Pb2BeZnSe4 (Pmmm) by MACE-MPA-0 (machine-learned potential) => atomic volume 25.0 Å^3/atom
Sc₃Al (Pm3̄m) by r2SCAN => atomic volume 21.7 Å^3/atom
TiNiAgAl (F4̄3m) by vdW-DF-cx => atomic volume 14.4 Å^3/atom
CoGaAl (P4₂/mmc), +2% uniaxial strain along [001] by TM => atomic volume 14.6 Å^3/atom
Mg₇Se₅Te₂ (R3m), +1% uniaxial strain along [11-20] by r2SCAN => atomic volume 28.3 Å^3/atom
Zr₂PtCo₃Si₄ (P4̄m2) by r2SCAN => atomic volume 13.9 Å^3/atom
Ba₂AsH (P4/nmm) by PBEsol => atomic volume 27.5 Å^3/atom
H₈TiN₂F₆ (P3̄m1), at 1 GPa by LDA => atomic volume 7.2 Å^3/atom [expt.: H8TiN2F6 (P-3m1) at ambient pressure: volume = 8.39 Å³/atom (diffraction)]
Cd₂ZnS₂Se (Imm2) by PBEsol => atomic volume 23.9 Å^3/atom
BaFeCoP2O8 (R3) by r2SCAN => atomic volume 12.1 Å^3/atom
C7H7BrN2S (P-1), at 1 GPa by HSE06+D3 => atomic volume 11.1 Å^3/atom [expt.: C7H7BrN2S (P-1) at ambient pressure: volume = 11.90 Å³/atom (100 K, diffraction)]
Mo₂SSe₃ (Pmn2₁) by rev-vdW-DF2 => atomic volume 19.9 Å^3/atom